Simulation summary

At the DFT-PBE level, TiGeSi2N4O2 in P1, triclinic shows a volume of 14 A^3/atom. According to GFN1-xTB (tight binding), ordered In0.75Al0.25N in Pm, monoclinic (-2% uniaxial strain along [100]) has a volume of 16 A^3/atom. According to DFT (r2SCAN), Cd2Zn2Se3Te in Cm, monoclinic (-4.5% biaxial strain in the (001) plane) has a volume of 26 A^3/atom. At the DFT-PBE level, Zr2Fe3Ge in P63/mmc, hexagonal shows a volume of 15 A^3/atom. At the MACE-MPA-0 (machine-learned potential) level, Al4P2AsSb in P-42m, tetragonal shows a volume of 23 A^3/atom. According to PBE+D3(BJ), ordered GaTe0.5Se0.5 in R3m, rhombohedral has a volume of 27 A^3/atom. According to PBE+rVV10L, nickel has a volume of 11 A^3/atom. Measurements on Ni (Fm-3m) find a volume of 10.94 Å³/atom (293 K, diffraction). At the rev-vdW-DF2 level, SbTe2 in P-3m1, trigonal shows a volume of 32 A^3/atom. According to DFT-PBE, Ca3Co6NiB2 in R-3m, rhombohedral has a volume of 13 A^3/atom. At the PBE+D3(BJ) level, ordered GaSe0.5S0.5 in P3m1, trigonal shows a volume of 23 A^3/atom. According to PBE+D3(BJ), rock-salt silver monofluoride has a volume of 15 A^3/atom. When it is measured, the volume is 14.89 Å³/atom (diffraction). At the MACE-MPA-0 (machine-learned potential) level, In2AlGaS6 in R3 shows a volume of 20 A^3/atom. According to PET-OMat-S (machine-learned potential), Ge8Si7C in Cm, monoclinic (-2.4% uniaxial strain along [001]) has a volume of 20 A^3/atom. At the SevenNet-l3i5 (machine-learned potential) level, bcc indium (+1% uniaxial strain along [111]) shows a volume of 28 A^3/atom. Experimentally, unstrained In (I4/mmm) has a volume of 26.02 Å³/atom (diffraction). At the MACE-MPA-0+D3(BJ) (machine-learned potential) level, In3Ga4AlSe8 in P3m1, trigonal shows a volume of 27 A^3/atom. According to rigid-ion Morse (force field), MgZn5O6 in P31m, trigonal (-0.75% biaxial strain in the (0001) plane) has a volume of 12 A^3/atom.